Task: estimate the r²SCAN result for yttrium tungsten oxide (Y6WO12) (space group R-3) (+2.4% axial strain in the [0001] direction).
Answer: atomic volume 13.7 A^3/atom
As measured, unstrained Y6WO12 (R-3) has a volume of 13.48 Å³/atom (diffraction).